Calculated properties

ordered Cd<sub>0.25</sub>Zn<sub>0.75</sub>Se<sub>0.25</sub>Te<sub>0.75</sub> (R3m) by PET-OMAD-S (machine-learned potential) → G<sub>VRH</sub> 20.86 GPa, aggregate Young's modulus Y (VRH) 54.84 GPa, c<sub>11</sub> 81.00 GPa, c<sub>12</sub> 33.82 GPa, c<sub>13</sub> 31.45 GPa, c<sub>33</sub> 87.68 GPa
Y<sub>2</sub>NiGe (Amm2) by PET-OMat-S (machine-learned potential) → G<sub>VRH</sub> 36.30 GPa, aggregate Young's modulus Y (VRH) 94.18 GPa, ν (Hill average) 0.297, polycrystalline longitudinal sound velocity 4.615 km s⁻¹, v<sub>t</sub> (polycrystal) 2.478 km s⁻¹, Debye temperature (elastic) 295.3 K
InCdVBr6 (P312) by SevenNet-l3i5 (machine-learned potential) → G<sub>VRH</sub> 7.00 GPa, aggregate Young's modulus Y (VRH) 18.32 GPa, c<sub>11</sub> 33.25 GPa, c<sub>12</sub> 16.38 GPa, c<sub>13</sub> 9.12 GPa, c<sub>33</sub> 18.01 GPa
zinc-blende ZnS (F-43m) by DFT-LDA → G<sub>VRH</sub> 37.28 GPa, aggregate Young's modulus Y (VRH) 97.86 GPa, c<sub>11</sub> 117.6 GPa, c<sub>12</sub> 71.77 GPa, c<sub>44</sub> 51.62 GPa; vs experimental value: shear modulus 31.5 GPa (cubic), Young's modulus 75 GPa (zincblende), C11 104.6 GPa (cubic, 293 K), C12 62.7 GPa (zinc blende), C44 46.1 GPa (at room temperature, on a single crystal)
Au<sub>3</sub>AlGa<sub>2</sub>O<sub>6</sub> (C2/m) by MACE-MPA-0 (machine-learned potential) → G<sub>VRH</sub> 53.62 GPa, aggregate Young's modulus Y (VRH) 142.5 GPa, ν (Hill average) 0.329, polycrystalline longitudinal sound velocity 4.668 km s⁻¹, v<sub>t</sub> (polycrystal) 2.358 km s⁻¹, Debye temperature (elastic) 341.5 K
Y4Co4Si3Ge (I4mm) by PET-OMat-S (machine-learned potential) → G<sub>VRH</sub> 54.23 GPa, aggregate Young's modulus Y (VRH) 134.9 GPa, highest Γ-point phonon frequency of the simulation cell 352.2 1/cm, ΔE<sub>mix</sub> vs. P4/nmm YCoSi and P4/nmm YCoGe 1.465 meV/atom, ν (Hill average) 0.244, polycrystalline longitudinal sound velocity 5.221 km s⁻¹
ordered RbAl<sub>0.75</sub>Ga<sub>0.25</sub>Si<sub>0.5</sub>Ge<sub>0.5</sub> (Imm2) by PET-MAD-S 1.6 (machine-learned potential) → G<sub>VRH</sub> 24.24 GPa, aggregate Young's modulus Y (VRH) 58.65 GPa, highest Γ-point phonon frequency of the simulation cell 433.9 1/cm, ΔE<sub>mix</sub> vs. P-6m2 Rb<sub>2</sub>Ga<sub>2</sub>SiGe and P-6m2 Rb<sub>2</sub>Al<sub>2</sub>SiGe 2.549 meV/atom, ν (Hill average) 0.210, polycrystalline longitudinal sound velocity 4.555 km s⁻¹
SrCaMgPAs (Cmc2<sub>1</sub>) by GGA-PBEsol → G<sub>VRH</sub> 30.16 GPa, aggregate Young's modulus Y (VRH) 74.29 GPa, ν (Hill average) 0.232, polycrystalline longitudinal sound velocity 5.045 km s⁻¹, v<sub>t</sub> (polycrystal) 2.981 km s⁻¹
ScNi4Cu (F-43m) by MACE-MPA-0 (machine-learned potential) → G<sub>VRH</sub> 68.58 GPa, aggregate Young's modulus Y (VRH) 179.2 GPa, c<sub>11</sub> 228.1 GPa, c<sub>12</sub> 117.0 GPa, c<sub>44</sub> 78.93 GPa, ν (Hill average) 0.306
RbAu<sub>3</sub>Si (R3m) by DFT-LDA → G<sub>VRH</sub> 17.70 GPa, aggregate Young's modulus Y (VRH) 49.34 GPa, c<sub>11</sub> 131.2 GPa, c<sub>12</sub> 88.83 GPa, c<sub>13</sub> 56.11 GPa, c<sub>33</sub> 78.35 GPa
W2IrRh (Cmmm) by PET-OMAD-S (machine-learned potential) → G<sub>VRH</sub> 161.2 GPa, aggregate Young's modulus Y (VRH) 410.7 GPa, ν (Hill average) 0.274, polycrystalline longitudinal sound velocity 5.241 km s⁻¹, v<sub>t</sub> (polycrystal) 2.925 km s⁻¹, Debye temperature (elastic) 396.7 K
Zn<sub>6</sub>S<sub>2</sub>SeTe<sub>3</sub> (P3m1) by Stillinger-Weber (force field) → G<sub>VRH</sub> 34.94 GPa, aggregate Young's modulus Y (VRH) 92.69 GPa, c<sub>11</sub> 161.4 GPa, c<sub>12</sub> 77.72 GPa, c<sub>13</sub> 54.86 GPa, c<sub>33</sub> 119.3 GPa
LaYMn<sub>2</sub>Fe<sub>2</sub>P<sub>4</sub> (C222) by MACE-MPA-0 (machine-learned potential) → G<sub>VRH</sub> 68.11 GPa, aggregate Young's modulus Y (VRH) 173.7 GPa, ν (Hill average) 0.275, polycrystalline longitudinal sound velocity 5.850 km s⁻¹, v<sub>t</sub> (polycrystal) 3.258 km s⁻¹, Debye temperature (elastic) 439.6 K
Hf<sub>3</sub>LiAl<sub>2</sub> (P4/mmm) by PET-MAD-S 1.6 (machine-learned potential) → G<sub>VRH</sub> 45.71 GPa, aggregate Young's modulus Y (VRH) 119.5 GPa, c<sub>11</sub> 166.2 GPa, c<sub>12</sub> 60.42 GPa, c<sub>13</sub> 84.56 GPa, c<sub>33</sub> 136.5 GPa
Hg<sub>3</sub>GeS<sub>4</sub> (P1) by r²SCAN+D3(BJ) → G<sub>VRH</sub> 19.06 GPa, aggregate Young's modulus Y (VRH) 49.80 GPa, ν (Hill average) 0.306
Ti2CuB2 (Cmmm) by PET-OMAD-S (machine-learned potential) → G<sub>VRH</sub> 122.7 GPa, aggregate Young's modulus Y (VRH) 298.9 GPa, ν (Hill average) 0.218, polycrystalline longitudinal sound velocity 7.742 km s⁻¹, v<sub>t</sub> (polycrystal) 4.649 km s⁻¹, Debye temperature (elastic) 697.4 K
ZnAl<sub>4</sub>As<sub>4</sub>S (R3m) by PET-OMat-S (machine-learned potential) → G<sub>VRH</sub> 38.20 GPa, aggregate Young's modulus Y (VRH) 96.00 GPa, c<sub>11</sub> 122.9 GPa, c<sub>12</sub> 40.48 GPa, c<sub>13</sub> 32.71 GPa, c<sub>33</sub> 134.2 GPa
MgTl2SeSTe2 (P1) by MACE-MPA-0 (machine-learned potential) → G<sub>VRH</sub> 9.66 GPa, aggregate Young's modulus Y (VRH) 25.13 GPa, ν (Hill average) 0.301, polycrystalline longitudinal sound velocity 2.452 km s⁻¹, v<sub>t</sub> (polycrystal) 1.310 km s⁻¹, Debye temperature (elastic) 134.9 K
Sc<sub>2</sub>S<sub>2</sub>Te (Immm) by PET-OMAD-S (machine-learned potential) → G<sub>VRH</sub> 32.23 GPa, aggregate Young's modulus Y (VRH) 79.50 GPa, ν (Hill average) 0.233, polycrystalline longitudinal sound velocity 4.889 km s⁻¹, v<sub>t</sub> (polycrystal) 2.884 km s⁻¹, Debye temperature (elastic) 329.2 K
ordered Ba<sub>0.75</sub>Ca<sub>0.25</sub>Te (Cmmm) by PET-OMAD-S (machine-learned potential) → G<sub>VRH</sub> 18.12 GPa, aggregate Young's modulus Y (VRH) 45.67 GPa, ν (Hill average) 0.261, polycrystalline longitudinal sound velocity 3.315 km s⁻¹, v<sub>t</sub> (polycrystal) 1.887 km s⁻¹, Debye temperature (elastic) 183.7 K
TaV3Pt4Al4 (P-43m) by PET-OMat-S (machine-learned potential) → G<sub>VRH</sub> 52.51 GPa, aggregate Young's modulus Y (VRH) 140.8 GPa, highest Γ-point phonon frequency of the simulation cell 333.0 1/cm, ΔE<sub>mix</sub> vs. F-43m TaPtAl and F-43m VPtAl 5.880 meV/atom, ν (Hill average) 0.341, polycrystalline longitudinal sound velocity 4.738 km s⁻¹
NbPt3 (P4/mmm) by PET-MAD-S 1.6 (machine-learned potential) → G<sub>VRH</sub> 86.43 GPa, aggregate Young's modulus Y (VRH) 225.8 GPa, c<sub>11</sub> 312.4 GPa, c<sub>12</sub> 94.06 GPa, c<sub>13</sub> 153.3 GPa, c<sub>33</sub> 339.6 GPa
BeHg<sub>3</sub>S<sub>4</sub> (I-42m) by PET-OMAD-S (machine-learned potential) → G<sub>VRH</sub> 22.84 GPa, aggregate Young's modulus Y (VRH) 61.43 GPa, c<sub>11</sub> 85.07 GPa, c<sub>12</sub> 57.29 GPa, c<sub>13</sub> 56.61 GPa, c<sub>33</sub> 82.79 GPa
LiTlSSe (Cc) by PET-OMat-S (machine-learned potential) → G<sub>VRH</sub> 12.77 GPa, aggregate Young's modulus Y (VRH) 33.57 GPa, ν (Hill average) 0.314, polycrystalline longitudinal sound velocity 3.040 km s⁻¹, v<sub>t</sub> (polycrystal) 1.583 km s⁻¹, Debye temperature (elastic) 177.4 K